Calculated properties

Hf2ZrGeS8 in R3m / DFT (PBEsol) / formation energy -0.97 eV per atom
K2NaCl3 in P-3m1, +1.2% biaxial strain in the (0001) plane / WC / computed band gap 4.82 eV
CdZnSe2 in P3m1 / Stillinger-Weber (force field) / volume 25.1 Å³ per atom
HgZnSe2 in P6_3mc / r2SCAN meta-GGA / volume 26.0 Å³ per atom
NaCoMo2O8 in P-1 / PBE+U / largest spin moment on one atom 3.120 μB
Hg2Sb2Te5 in P3m1, ordering with P3m1 symmetry, 29% of pairs unlike / r2SCAN meta-GGA / density of states within about 0.4 eV of the Fermi level 0.372 states/eV per atom
IrRu3 in Cmmm, at 4 GPa / r2SCAN meta-GGA / lattice constant a 2.708 Å / lattice constant b 4.579 Å / lattice constant c 9.161 Å / density 14.48 g/cm³ / mean distance to the nearest neighbour 2.645 Å / mean distance from the Ru site to its 14 nearest neighbours 2.829 Å
B1 hafnium mononitride / rSCAN / volume 11.6 Å³ per atom; vs lab value: volume = 11.53 Å³/atom (diffraction)
Lu2Co3Si5 in Ibam / PET-OMat-S (machine-learned potential) / volume 14.4 Å³ per atom
rock salt tantalum monocarbide / DFT-LDA / density of states within about 0.2 eV of the Fermi level 0.304 states/eV per atom / mean Fermi velocity 9.806 10⁵ m/s / shear modulus (Hill average) 245.3 GPa / Young's modulus (Hill average) 601.5 GPa / elastic constant C11 828.8 GPa / elastic constant C12 134.2 GPa; vs lab value: shear modulus = 216 GPa (room-temperature experiment of Brown et al. 1966), Young's modulus = 560 GPa, C11 = 595 GPa (B1, single crystal, ultrasonics), C12 = 150 GPa (B1, single crystal, neutron data)
B2 TiCu in Pm-3m / DFT (PBE) / density of states within about 0.2 eV of the Fermi level 0.770 states/eV per atom / mean Fermi velocity 3.055 10⁵ m/s / spin polarisation near the Fermi level -4.82 % / shear modulus (Hill average) 44.43 GPa / Young's modulus (Hill average) 119.5 GPa / elastic constant C11 159.9 GPa; vs lab value: TiCu (amorphous): Young's modulus = 98.1 GPa
B7N6As in I-4m2 / SevenNet-l3i5 (machine-learned potential) (remark: doubtful: it relaxed to a cell whose proportions differ from the given one's by over 8%) / elastic constant C44 139.1 GPa
HfZrTi2O8 in C222, -2% biaxial strain in the (100) plane / GLLB-SC (remark: doubtful) / hole mass (harmonic mean over directions) 2.599 m_e
RbZn4As3 in P4/mmm / CHGNet 0.3.0+D3(BJ) (machine-learned potential) / volume 21.5 Å³ per atom; vs lab value: volume = 22.52 Å³/atom (200 K, diffraction)
Mn5S8 in C2/m / DFT (PBEsol) / density 4.668 g/cm³ / mean distance to the nearest neighbour 2.237 Å / lattice constant a 10.19 Å / lattice constant b 6.594 Å / lattice constant c 5.623 Å / β of the conventional cell 90.99 °
CaMgZnN2 in P2/c / PBE0 / computed smallest direct gap 3.121 eV; vs lab value: CaMgZnN2 (alloy, P-3m1): band gap = 2.45 eV (300 K, band-to-band photoluminescence peak)
TiTaO4 in I-4m2, -1.5% strain applied along the [100] axis / SevenNet-0 (machine-learned potential) / volume 12.6 Å³ per atom
Li2SrGa2 in I4/mmm, +1% biaxial strain in the (001) plane / PET-OMat-S (machine-learned potential) (remark: without LO-TO splitting) / highest zone-center phonon 325 cm⁻¹
MgSn2ZnO4 in P4mm, lattice parameters set to CdSn2ZnO4 values / DFT-LDA (remark: doubtful) / hole mass (harmonic mean over directions) 1.079 m_e
CdMnSe2 in R-3m, -0.75% strain applied along the [0001] axis / DFT (PBE) / volume 21.8 Å³ per atom
HfRhGe in P-62m, +2.25% equibiaxial strain in (0001) / r2SCAN meta-GGA / volume 16.5 Å³ per atom
ilmenite LN, -1.2% equibiaxial strain in (0001) / DFT (PBEsol) / energy relative to the unstrained cell 3.216 meV/atom / mean in-plane stress, positive in tension -3.960 GPa
Hf3Ge3N8 in R3 / HSE06@PBE / computed smallest direct gap 2.371 eV
Hf2ZrGeO8 in P-4m2 / DFT (PBE) / volume 11.2 Å³ per atom